optB88-vdW run on GaAlO3 [Cm], +2% biaxial strain in the (001) plane finished: theoretical band-gap energy = 3.0 eV; vs experiment: GaAlO3 (alloy, R-3c): band gap = 6.45 eV (film, XPS energy-loss onset)
GW (G0W0@PBE) run on wurtzite lithium fluoride [#186], +1% biaxial strain in the (0001) plane finished: theoretical band-gap energy = 11.9 eV; vs experiment: unstrained LiF (Fm-3m): band gap = 14.2 eV (single crystal, direct)
PBE+D3(BJ) run on Bi2Sb2SeTe5 [R3m] finished: E_f = -0.2 eV/atom
DFT-r2SCAN run on KLaZr2O6 [#121], -1.2% biaxial strain in the (001) plane finished: unit-cell parameter a = 5.677 Å, lattice parameter c = 8.486 Å, theoretical density = 5.542 g/cm^3, mean nearest-neighbour distance = 2.193 Å, distance from potassium to the closest atom in its first coordination shell = 2.774 Å, maximum first-shell K–neighbour separation r_max = 3.544 Å
PET-OMat-S (machine-learned potential) run on InSc2BN4 [#156] finished: mean atomic volume = 13 Å^3/atom
PET-MAD-S 1.6 (machine-learned potential) run on LiCdPtSn [F-43m], on the lattice of LiMgPtSn (remark: without LO-TO splitting) finished: highest optical phonon frequency at Γ = 327 cm^-1
AM05 run on WMoN2 [P3m1], +1.5% biaxial strain in the (11-20) plane, other dimensions held finished: density of states within about 0.2 eV of the Fermi energy = 0.677 states/eV per atom, strain energy = 12.41 meV per atom, half-trace of the in-plane stress tensor (compression negative) = 10.71 GPa
DFT-r2SCAN run on AlGaHfMoO8 [#8], -1.2% biaxial strain in the (010) plane (remark: doubtful) finished: me* = 2.05 m_0
DFT-r2SCAN run on PtCo3GeSi3 [#6], +2.4% biaxial strain in the (001) plane finished: mean atomic volume = 13 Å^3/atom
Tersoff (force field) run on cubic gallium(III) arsenide, +2.25% shear strain between [110] and [001] (remark: without LO-TO splitting) finished: highest optical phonon frequency at Γ = 350 cm^-1; vs experiment: unstrained GaAs (F-43m): highest zone-centre phonon = 268.2 cm⁻¹ (far-infrared ellipsometry)
DFT-PBE run on wurtzite AlSb [P63mc], +1% biaxial strain in the (10-10) plane (remark: doubtful) finished: static k value = 13; vs experiment: unstrained AlSb (cubic, F-43m): static permittivity = 11.21
DFT-r2SCAN run on yttrium tantalate [#115], at 6 GPa finished: mean atomic volume = 11 Å^3/atom; vs experiment: YTaO4 (P2/c) at ambient pressure: volume = 12.22 Å³/atom (diffraction)
DFT-PBE run on CoZnAsBr [#160], -1.2% biaxial strain in the (0001) plane finished: density of states within about 0.2 eV of the Fermi energy = 0.330 states/eV per atom, mean carrier speed at the Fermi energy = 3.413 10⁵ m/s
DFT-HSE06 run on SiSn [#160] finished: theoretical lowest direct bandgap = 1.053 eV
DFT-PBEsol run on tr6-calcium digermanide finished: mean atomic volume = 23 Å^3/atom
DFT-PBEsol run on ZrO2 [P42/nmc], +1.5% uniaxial strain along [001] finished: mean atomic volume = 11 Å^3/atom; vs experiment: unstrained ZrO2 (P42/nmc): volume = 11.16 Å³/atom (diffraction)
DFT-PBEsol run on SrAg2Si2 [#139] finished: density of states within about 0.2 eV of the Fermi energy = 0.289 states/eV per atom
DFT-PBE run on CuCdS2 [#115] finished: mean atomic volume = 22 Å^3/atom
DFT-PBEsol run on CaCrCl5 [#15], spins ferromagnetic finished: largest atomic spin magnetic moment = 2.659 μ_B
DFT-PBEsol run on ScC2 [#191], on the lattice of ScB2 finished: mean nearest-neighbour distance = 2.041 Å, mean distance d_avg of the 3 nearest atoms from the C site = 1.806 Å
PET-OMat-S (machine-learned potential) run on AgCu2In [#216] (remark: without LO-TO splitting) finished: highest optical phonon frequency at Γ = 164 cm^-1
DFT-PBEsol run on Hg2Sb2Te5 [#164], P-3m1 order with 29% unlike pairs finished: unit-cell parameter a = 4.310 Å, lattice parameter c = 16.39 Å, theoretical density = 8.079 g/cm^3, mean nearest-neighbour distance = 3.013 Å
DFT-PBEsol run on B2 LaMg [#221] finished: theoretical density = 4.541 g/cm^3, mean nearest-neighbour distance = 3.384 Å, unit-cell parameter a = 3.908 Å, mean distance d_avg of the 8 nearest atoms from the Mg site = 3.384 Å; vs experiment: a = 3.965 Å (CsCl type, 298 K)
MACE-MPA-0 (machine-learned potential) run on Sb2SeTe2, sheet, -0.5% uniaxial strain along a shortest lattice vector finished: strain energy = 0.101 meV per atom, σ2D (uniaxial, tensile positive) = -0.203 N/m